L12 PdCo3
functional: MACE-MPA-0 (machine-learned potential)
longitudinal speed of sound in a polycrystal: 5.780 km/s
transverse speed of sound in a polycrystal: 3.234 km/s
elastic Debye temperature: 466.1 K

Ta2Mo2SeTe7 (space group Pm)
functional: rVV10
density of states within about 0.4 eV of the Fermi level: 0.488 states/eV per atom

B3PSb2 (space group P3m1), +1% isotropic strain within the (0001) plane
functional: LDA
calculated smallest direct gap: 0.938 eV

HfSnS4 (space group P-3m1)
functional: LDA
bulk modulus: 41 GPa

In2GaAlO6 (space group R3), under 4 GPa
functional: GGA-PBEsol
volume: 11 Å³/atom

Sb2SeTe2, sheet
functional: GGA-PBEsol
lattice constant a: 4.155 Å
mean distance to the nearest neighbour: 2.936 Å
height between the outermost atoms: 7.226 Å
shortest distance from Te to its first shell of neighbours: 2.971 Å
longest distance from Te to its first shell of neighbours: 3.131 Å

YScInN3 (space group P3m1), strained +2.4% in shear between [11-20] and [0001]
functional: GGA-PBE
remark: doubtful
electron effective mass: 0.49 m_e

Ba2TiSnO6 (space group Pmm2)
functional: GGA-PBE
volume: 14 Å³/atom

ZrCl4 (space group P2/c), under 8 GPa
functional: r2SCAN+D3(BJ)
electron effective mass: 1.11 m_e

ZnPbZr2S6 (space group Pmm2)
functional: GGA-PBEsol
formation energy: -1.0 eV/atom

HfZr3Si4 (space group Pmm2)
functional: GGA-PBE
volume: 18 Å³/atom

Cd3ZnSe4 (space group Pc)
functional: LDA
remark: doubtful: it includes the strain energy of another functional's geometry
formation energy: -0.5 eV/atom

hexagonal close-packed Rh, under uniaxial strain of +1% in the [0001] direction
functional: MEAM (force field)
volume: 14 Å³/atom
measured: unstrained Rh (Fm-3m): volume 13.75 Å³/atom (diffraction)

Mg3Cd3As4 (space group P-42m)
functional: GGA-PBEsol
remark: without LO-TO splitting
highest zone-center phonon: 307 cm-1

NiTe (space group P6_3/mmc), in the CrTe lattice
functional: GGA-PBEsol
mean distance to the nearest neighbour: 2.760 Å
mean distance from the Ni site to its 8 nearest neighbours: 2.810 Å

VZn3 (space group Pm-3m), -3% isotropic strain within the (001) plane
functional: GGA-PBE
volume: 14 Å³/atom
measured: unstrained VZn3 (Pm-3m): volume 14.24 Å³/atom (diffraction)

HfZr2TiO8 (space group I-42m), under uniaxial strain of -1.6% in the [001] direction
functional: GGA-PBE
energy relative to the unstrained cell: 2.492 meV/atom
uniaxial stress, positive in tension: -4.317 GPa

In3GaSe2S2 (space group R3m), +2.4% isotropic strain within the (0001) plane
functional: rev-vdW-DF2
energy relative to the unstrained cell: 7.307 meV/atom
mean in-plane stress, positive in tension: 1.797 GPa

TiVO4 (space group I-4m2), -1.2% uniaxial strain along [001]
functional: GGA-PBE
remark: doubtful: the average over energy may be far from the value at the Fermi level itself, and can even change the other way
density of states within about 0.2 eV of the Fermi level: 0.543 states/eV per atom
spin polarisation near the Fermi level: 94.46 %

Ba2PbSn3O9 (space group P4/mmm)
functional: MACE-MPA-0 (machine-learned potential)
lowest optical phonon at the zone centre (negative if imaginary): -94.03 cm⁻¹

GeSn5 (space group P3m1), -4.5% axial strain along [0001] at fixed cross-section
functional: PET-OMAD-S (machine-learned potential)
energy relative to the unstrained cell: 16.16 meV/atom
uniaxial stress, positive in tension: -3.556 GPa

CuGaO2 (space group P3m1), under 2 GPa
functional: r2SCAN+D4
magnetic moment: 0.1 μB/atom

Hg2AsF (space group P-6m2), +1.5% isotropic strain within the (0001) plane
functional: GGA-PBE
volume: 25 Å³/atom

Co4HfZrSi4 (space group C2/m)
functional: PET-OMAD-S (machine-learned potential)
volume: 13 Å³/atom

Pt2Al3 (space group P-3m1), under 10 GPa
functional: r²SCAN
change in volume: -5.096 %

IrRh4Al5 (space group P4/m)
functional: PET-OMat-S (machine-learned potential)
formation energy: -1.1 eV/atom

alpha-MnTe (space group P6_3/mmc), AFM, alternating (0001) planes
functional: GGA-PBEsol
magnetic moment: 0.0 μB/atom

InGaAlN3 (space group P3m1)
functional: GGA-PBEsol
electron effective mass: 0.13 m_e

Cd2TiSnO6 (space group R3), -1.6% isotropic strain within the (0001) plane
functional: GGA-PBEsol
calculated smallest direct gap: 2.418 eV

La3Ni4Si4 (space group Immm), +1% isotropic strain within the (001) plane
functional: PET-MAD-S 1.6 (machine-learned potential)
volume: 19 Å³/atom

SbVSe4 (space group P-6m2), ferromagnetic
functional: PBE+D3(BJ)
lattice constant a: 3.468 Å
lattice constant c: 12.82 Å
density: 6.074 g/cm³
mean distance to the nearest neighbour: 2.652 Å

Al (space group Fm-3m), under uniaxial strain of -1% in the [111] direction
functional: EAM (force field)
volume: 16 Å³/atom
measured: unstrained Al (Fm-3m): volume 16.41 Å³/atom (diffraction)